DFT results

ordered SrTe0.25Se0.75 (R-3m) by r2SCAN+D3(BJ)-ATM+SOC → volume 32.0 Å³ per atom
Zr6CO2 (P-31m) by PBEsol (remark: doubtful) → bulk resistivity at room temperature 133.2 μΩ·cm
La2AgIn3 (P3m1) by HSE06 → volume 27.8 Å³ per atom
WMo2 (P-1), ε_biax = -3% in the (010) plane by HISS → calculated Eg 0.00 eV
ordered CdSe0.5S0.5 (P-4m2), 3/3 superlattice by PBEsol+D3 → volume 26.1 Å³ per atom
Sc3Ni6ZnIn2 (Immm) by HSE06 → calculated Eg 0.00 eV
CuAuAg4 (C2/m) by LDA → electronic density of states near the Fermi level (within about 0.4 eV) 0.266 states/eV per atom
rock-salt ScS, -0.75% [001] uniaxial strain by rev-vdW-DF2 → electronic density of states near the Fermi level (within about 0.2 eV) 0.512 states/eV per atom, mean magnitude of the group velocity on the Fermi surface 7.453 10⁵ m/s, strain energy Es 0.807 meV/atom, uniaxial stress σ (positive in tension) -2.106 GPa
L21 TiNi2In by r2SCAN → formation energy -0.37 eV atom⁻¹; vs expt.: formation enthalpy -114 kJ/mol (298 K, direct reaction calorimetry)
hexagonal WC (P-6m2) by PBEsol → lowest ω_opt(Γ) (< 0 if imaginary) 591.7 cm-1
ordered MoGe0.5Si1.5 (Cm) by r2SCAN → average Mo-site bond length (10 nearest neighbors) 2.634 Å
MgBePb2As4 (I-4) by HSE06 → formation energy -0.15 eV atom⁻¹
NbCo5 (Cmmm), fixed NbIr5 cell by PBEsol → electronic density of states near the Fermi level (within about 0.2 eV) 1.133 states/eV per atom, degree of spin polarisation around EF -63.89 %, maximum atom-resolved spin moment 1.690 Bohr magnetons
CsMnSe2 (I-4m2) by vdW-DF-cx → electronic density of states near the Fermi level (within about 0.2 eV) 0.559 states/eV per atom, mean magnitude of the group velocity on the Fermi surface 2.643 10⁵ m/s, degree of spin polarisation around EF 100 %, maximum atom-resolved spin moment 3.778 Bohr magnetons
KLi3AgNBr2 (R3m) by PBEsol (remark: doubtful: the cell and its end members may not have kept one structure) → formation energy referenced to the R-3m phases of KLi4NBr2 and KAg4NBr2 -50.9 meV/atom
rock-salt GaTe (Fm-3m), ε_biax = +0.75% in the (001) plane by HSE06 → volume 25.1 Å³ per atom; vs expt.: unstrained GaTe (C2/m): volume 29.94 Å³/atom (diffraction)